First-principles data

Ca2Ni(CN2)N (Pmmm) / r²SCAN+rVV10, from the Fermi surface / average unscreened plasma frequency: 3.15 eV
NbS3-I (P-1) / r²SCAN+rVV10 / CBM effective mass: 0.64 m_e
Eu3Rh8B6 (Fmmm) / the Hubbard-I limit (on PBEsol, with multiplets scaled to measurement) / valence of the f ion in the Hubbard-I limit: 2
thallium fluoride (P42/m) / HSE06 / calculated minimum vertical gap between the valence and conduction bands: 2.97 eV
K3Cu4Se4 (P-6m2) / r²SCAN+rVV10 / theoretical density: 4.07 g/cm^3 / formation energy with respect to competing phases: 85 meV atom⁻¹ / atomization energy per atom: 3.41 eV atom⁻¹ / electronic density of states at the Fermi level N(EF): 0.20 per eV per atom
Mg2P2Se6 (P-31m), temperature: 300, carriers: holes, doping: 19 / r²SCAN's bands with HSE06's correction to the gap (with spin-orbit coupling) / calculated Eg (with SOC): 2.78 eV
CaB2O2S2 (R-3) / r²SCAN, on the structure from r²SCAN, of the electrons alone, at long wavelengths / index of refraction computed with r²SCAN: 1.824 / birefringence Δn (r2SCAN): 0.165
cesium pyrosulfate (C2) / an independent-particle absorption spectrum (r²SCAN, shifted to HSE06's gap) (remark: by direct transitions alone, 1.28 eV above the indirect gap) / photon energy at which the absorption coefficient reaches 1 μm⁻¹: 8.15 eV
LiCdGaF6 (P-31c) / PBE / theoretical density: 4.67 g/cm^3 / formation energy with respect to competing phases: 25 meV atom⁻¹ / atomization energy per atom: 3.85 eV atom⁻¹
Ga4Al6Sn (I4/mmm), wavelength: 633, thickness: 10 / PBE, for the best-conducting or the mean polarisation / lowest plasmon energy ħω_p (highest-conductivity or averaged polarization): 14.20 eV
NbHS2 (P63/mmc) / r²SCAN+D4 / magnetization M: 0.00 μB/atom
indium niobate (P2/c) / r2SCAN / theoretical density: 6.22 g/cm^3 / formation energy with respect to competing phases: -54 meV atom⁻¹ / atomization energy per atom: 5.88 eV atom⁻¹
tristrontium tungstate (R-3) / r2SCAN / magnetization M: 0.00 μB/atom
Si2H (R-3m) / HSE06+D3 / magnetization M: 0.00 μB/atom
AgSe (R-3m) / r²SCAN+rVV10 / theoretical density: 6.29 g/cm^3 / formation energy with respect to competing phases: 136 meV atom⁻¹ / atomization energy per atom: 2.91 eV atom⁻¹ / electronic density of states at the Fermi level N(EF): 0.36 per eV per atom
lutetium oxychloride (R-3m) / r²SCAN+D4 / E_form: -3.44 eV atom⁻¹; vs expt.: formation enthalpy -987.3 kJ/mol (solution calorimetry in 1.000 N HCl)